Simulation summary

Compound; Symmetry; Case; experiment; Theory; Remark; Result
CaGe2O5; P-1; -; volume = 11.35 Å³/atom (diffraction); rigid-ion Morse (force field); doubtful; atomic volume 11.8 Å^3/atom
TiCo3Al2; P4/mmm; -; -; PET-OMat-S (machine-learned potential); -; ΔH_f -0.56 eV per atom
In3GaAs3Sb; Pm; +0.75% [001] uniaxial strain; -; HISS+SOC; -; calculated E_gap 0.19 eV
GeSiCSn; Cc; at a pressure of 5 GPa; -; PBEsol; -; lowest optical phonon frequency at Γ (imaginary shown as negative) 88.44 cm^-1
Eu4Sb2O; I4/mmm; -; -; WC; -; magnetic moment per atom 4.00 μB per atom
Al8PAs5Sb2; R3m; -; -; HSE06; doubtful: it includes the strain energy of another functional's geometry; ΔH_f -0.52 eV per atom
NbMoCN; R3m; at a pressure of 2.5 GPa; -; LDA; -; calculated E_gap 0.00 eV
Ca2Al3; Fdd2; -; -; PBEsol; -; elastic-constant Debye temperature T_D 411.8 K